Simulation summary

PbSi₃CGe₃ (space group Amm2), +1.5% biaxial strain in the (010) plane | LDA | average DOS within approximately ±0.2 eV of the Fermi level 0.277 states/eV per atom | energy difference ΔE with respect to the unstrained lattice 1.883 meV per atom | half-trace of the in-plane stress tensor (compression negative) 1.078 GPa
L12 Ni₃Ge, -1.5% biaxial strain in the (111) plane | HSE06 (remark: doubtful: the average over energy may be far from the value at the Fermi level itself, and can even change the other way) | average DOS within approximately ±0.2 eV of the Fermi level 0.346 states/eV per atom
MoSi₂C₃ (space group I-4m2) | r2SCAN | average DOS within approximately ±0.2 eV of the Fermi level 0.504 states/eV per atom | Drude ħω_p (rms average over x, y and z) 3.447 eV | Drude plasma frequency for light polarized in the basal plane 3.888 eV | bare c-axis plasma frequency ωp,c 2.325 eV | (ρλ)_avg over directions 15.43 10⁻¹⁶ Ω m² | ab-plane ρ × λ 12.47 10⁻¹⁶ Ω m²
D023 Pd₃In, -1% biaxial strain in the (100) plane | HSE06 | average DOS within approximately ±0.2 eV of the Fermi level 0.128 states/eV per atom | energy difference ΔE with respect to the unstrained lattice 2.014 meV per atom | half-trace of the in-plane stress tensor (compression negative) -2.045 GPa
NbW₄ (space group I4/m) | r2SCAN | average DOS within approximately ±0.2 eV of the Fermi level 0.365 states/eV per atom
TbMn2B2 (space group I4/mmm) | PBEsol+SOC (remark: not the ground state) | average DOS within approximately ±0.2 eV of the Fermi level 2.013 states/eV per atom | largest atomic spin magnetic moment 5.844 μ_B | highest atom-resolved orbital moment mL in absolute value 1.284 μ_B
marcasite-type RuN₂ | PBEsol+SOC | average DOS within approximately ±0.2 eV of the Fermi level 0.406 states/eV per atom
Al₄BSb₅ (space group R3m) | rev-vdW-DF2 | average DOS within approximately ±0.2 eV of the Fermi level 0.038 states/eV per atom
Sr₂NbO₄ (space group I4/mmm), at 5 GPa | PBEsol | average DOS within approximately ±0.2 eV of the Fermi level 0.377 states/eV per atom
Mg₂Nb₂Ti (space group I4/mmm) | WC | average DOS within approximately ±0.2 eV of the Fermi level 0.979 states/eV per atom
1T-VSe2 (space group P-3m1) | LDA | average DOS within approximately ±0.2 eV of the Fermi level 0.748 states/eV per atom | mean Fermi speed 3.248 10⁵ m/s | largest atomic spin magnetic moment 0.000 μ_B | spin polarization around the Fermi energy 0.88 %
PdAuAgIn (space group Pmmm), on the lattice of PdAuCuIn | TPSS | average DOS within approximately ±0.2 eV of the Fermi level 0.360 states/eV per atom | mean Fermi speed 7.926 10⁵ m/s
MgMn₂P₂ (space group P-3m1) | MVS | average DOS within approximately ±0.2 eV of the Fermi level 0.479 states/eV per atom | spin polarization around the Fermi energy -9.88 % | largest atomic spin magnetic moment 2.375 μ_B
YZrCu₂Ga₂ (space group P-6m2) | LDA | average DOS within approximately ±0.2 eV of the Fermi level 0.808 states/eV per atom
β-Sn (space group I4₁/amd), -2.4% uniaxial strain along [100] | PBEsol | average DOS within approximately ±0.2 eV of the Fermi level 0.469 states/eV per atom | mean Fermi speed 12.88 10⁵ m/s | Drude ħω_p (rms average over x, y and z) 9.233 eV | (ρλ)_avg over directions 8.260 10⁻¹⁶ Ω m² | uniaxial normal stress (compression negative) 0.158 GPa
Ta₄Mo (space group C2/m) | LDA | average DOS within approximately ±0.2 eV of the Fermi level 1.074 states/eV per atom
W₂SiGe (space group P2/m), on the lattice of Ti2SiGe | optB88-vdW | average DOS within approximately ±0.2 eV of the Fermi level 0.819 states/eV per atom | mean Fermi speed 4.481 10⁵ m/s
FeAl (space group Pm-3m) | BEEF-vdW | average DOS within approximately ±0.2 eV of the Fermi level 1.167 states/eV per atom | mean Fermi speed 2.919 10⁵ m/s | spin polarization around the Fermi energy -76.37 % | largest atomic spin magnetic moment 0.774 μ_B [lab value: ordered moment = 0 μB (for Fe)]
SnPbGe3Si3 (space group Pm), -2% biaxial strain in the (001) plane | PBEsol+SOC | average DOS within approximately ±0.2 eV of the Fermi level 0.103 states/eV per atom
CuInBi (space group P63mc) | MS2 | average DOS within approximately ±0.2 eV of the Fermi level 0.454 states/eV per atom
Ge (space group P-62m) | HSE06 (remark: doubtful: differences from other cells or methods may come from unequal k-meshes, smearings or other settings) | average DOS within approximately ±0.2 eV of the Fermi level 0.413 states/eV per atom
GaGe2Bi (space group I-42d), on the lattice of GaGe2Sb | r²SCAN+SOC | average DOS within approximately ±0.2 eV of the Fermi level 0.061 states/eV per atom
TaAu₃ (space group I4/mmm) | N12 | average DOS within approximately ±0.2 eV of the Fermi level 0.411 states/eV per atom | mean Fermi speed 5.130 10⁵ m/s
CdSc₂Ag (space group P4/mmm), on the lattice of CdY2Ag | WC | average DOS within approximately ±0.2 eV of the Fermi level 1.096 states/eV per atom | mean Fermi speed 2.749 10⁵ m/s